| Crystal | Symmetry | measured | Theory | Remark | Result |
|---|---|---|---|---|---|
| Ba3Tb2P4S16 | Pbcn, no. 60 | - | revPBE+D3 | 4f levels left out | calculated band gap 2.32 eV |
| rock-salt lithium iodide | - | volume 27.00 Å³/atom (diffraction) | LDA | - | V/N 24.5 Å³ per atom |
| sursassite Mn2Al3Si3O11(OH)3 | - | - | rev-vdW-DF2 | - | calculated band gap 2.29 eV |
| AgInTe2 | I-42d | a = 6.42, c = 12.59 Å (chalcopyrite, 298 K) | GGA-PBEsol | - | lattice parameter a 6.429 Å; lattice constant c 12.773 Å |
| B11 TiAu | P4/nmm, no. 129 | a = 3.33 Å (TiCu type (B11), room-temperature phase) | revPBE | - | lattice parameter a 3.369 Å; lattice constant c 6.158 Å |
| K2CuGa3Se6 | C2/c, no. 15 | - | HSE06+D3 | - | calculated band gap 2.53 eV |
| bismuthinite (bismuth(III) sulfide) | Pnma, no. 62 | static permittivity 100 (single crystal) | r2SCAN+D3 | - | static relative permittivity 65.7 |
| hcp Dy | P63/mmc | bulk modulus 40.5 GPa (α, hcp, 300 K) | vdW-DF-cx | - | B0 43 GPa |
| cesium tin iodide (CsSnI3) | Pnma, no. 62 | volume 43.59 Å³/atom (300 K, diffraction) | HSEsol | it relaxed far from the starting structure | V/N 45.2 Å³ per atom |
| cubic perovskite calcium titanate | - | a = 3.81 Å (perovskite (E2_1), indexed as cubic perovskite type) | SCAN | - | lattice parameter a 3.845 Å |
| CaFe4Sb12 | Im-3, no. 204 | - | RPBE | - | net magnetic moment μ 0.12 Bohr magnetons per atom |
| V2AlC MAX phase | P63/mmc | formation enthalpy -188.3 kJ/mol (298 K, from measured equilibrium temperature) | optB86b-vdW | - | E_f -0.56 eV/atom |
| B2 TmZn | - | volume 21.70 Å³/atom (diffraction) | r2SCAN+D3 | - | V/N 20.8 Å³ per atom |
| CdI2-type cobalt bromide | - | - | B3LYP | it relaxed far from the starting structure | static relative permittivity 4.7 |
| Nb5Ga3 | I4/mcm, no. 140 | a = 10.306, c = 5.07 Å (W5Si3 type) | revPBE+D3 | - | lattice parameter a 10.185 Å; lattice constant c 4.982 Å |
| erbium disilicide (ErSi2) | P6/mmm, no. 191 | - | LAK | - | E_f -0.38 eV/atom |
| Ba4Ru3O10 | Cmce, no. 64 | - | r2SCAN+rVV10 | - | binding energy per atom relative to free atoms 5.61 eV/atom |
| KYbSiS4 | P2_1, no. 4 | - | vdW-DF2 | in its own antiferromagnetic order | net magnetic moment μ 0.00 Bohr magnetons per atom |
| MgCr2O4 | Cmcm | MgCr2O4 (Fd-3m): formation enthalpy -1771.1 kJ/mol (298 K) | HSEsol | - | E_f -2.53 eV/atom |
| zinc tungstate (ZnWO4) | P2/c, no. 13 | static permittivity 15 (microwave permittivity) | B3LYP | - | static relative permittivity 19.4 |
| Na3Sn2ClF6 | R-3c, no. 167 | - | optB86b-vdW | - | calculated minimum direct band gap 3.42 eV |
| strontium tetraborate (SrB4O7) | Pmn2_1, no. 31 | formation enthalpy -3332.6 kJ/mol (orthorhombic, 298 K) | r2SCAN0 | - | E_f -2.88 eV/atom |
| pyrite-type silicon diarsenide | - | a = 6.023 Å (diffraction) | revPBE+D3 | - | lattice parameter a 5.958 Å |
| kamiokite (Fe2Mo3O8) | - | - | HSEsol | - | E_f -1.92 eV/atom |